At the MACE-MPA-0 (machine-learned potential) level, TiHf2NbSi4 [Pmmm] shows a lowest zone-center optical phonon frequency (negative if imaginary) of -88.70 cm-1.
At the mBJ level, Zn<sub>2</sub>CdMgO<sub>4</sub> [P3m1] shows a computed lowest direct band-gap energy E<sub>dir</sub> of 2.254 eV.
At the DFT-PBEsol level, Al<sub>6</sub>NiCoRu [P-3m1] (-1% biaxial strain in the (0001) plane) shows a V/N of 15.2 A^3/atom.
According to MACE-MPA-0 (machine-learned potential), Al<sub>3</sub>LuO<sub>6</sub> [R3] has a V/N of 9.8 A^3/atom.
At the DFT (LDA) level, Si2GeSn [P-4m2] (+2.4% biaxial strain in the (001) plane) shows a lattice parameter a of 4.144 Å, a lattice parameter c of 5.630 Å, a mass density of 4.250 g/cc, a mean nearest-neighbor separation of 2.477 Å, a shortest Sn nearest-neighbour distance of 2.565 Å and a distance from Sn to its farthest first-shell neighbor of 2.565 Å.
According to DFT-PBE, spinel Al<sub>2</sub>CdO<sub>4</sub> [Fd-3m] has an incompressibility of 174 GPa.
At the MACE-MPA-0 (machine-learned potential) level, 2H-GaAs (+3% biaxial strain in the (0001) plane) (remark: without LO-TO splitting) shows a highest-frequency Γ mode without LO–TO splitting of 229 cm-1. Measurements on GaAs (P63mc) find a highest zone-centre phonon of 267 cm⁻¹ (nanostructure, Raman scattering at room temperature).
At the DFT-PBE level, AlGdO<sub>3</sub> [C2/m] shows a total magnetic moment per atom of 1.40 μB per atom.
According to HSE06@PBE, Bi<sub>2</sub>Mg<sub>2</sub>Ca [P-3m1] (+0.5% biaxial strain in the (0001) plane) has a computed lowest direct band-gap energy E<sub>dir</sub> of 1.098 eV.
According to DFT-PBE, MgRuP2 [R3m] (at 4 GPa) has a ΔV/V<sub>0</sub> of -4.351 %.
According to DFT-PBEsol, a two-dimensional crystal of MoS<sub>2</sub> (+0.8% uniaxial strain in its plane, at right angles to a shortest lattice vector) has a CBM depth below vacuum of 4.18 eV.
At the DFT-PBEsol level, SnGe<sub>2</sub>SiO<sub>8</sub> [C2/m] (-1% biaxial strain in the (001) plane) shows a harmonic mean of the directional hole effective masses of 1.381 m₀, a strain energy of 2.503 meV per atom and a mean biaxial stress (tension positive) of -3.890 GPa.
At the rVV10 level, InBN2 [C2/m] shows a V/N of 11.7 A^3/atom.
At the DFT-PBE level, ordered PbTe<sub>0.5</sub>S<sub>0.5</sub> [Ima2] (on the lattice of In2TeS) (remark: doubtful) shows a mean density of states in a window of roughly ±0.2 eV centred on E<sub>F</sub> of 0.154 states/eV per atom.
According to DFT (r2SCAN), CuAu-ordered Ga<sub>0.5</sub>Al<sub>0.5</sub>As [P-4m2] (+2% uniaxial strain along [001]) has a V/N of 23.1 A^3/atom.
At the optB88-vdW level, TaSiC2 [P63mc] (remark: doubtful: it includes the strain energy of another functional's geometry) shows a formation energy per atom of -0.02 eV per atom.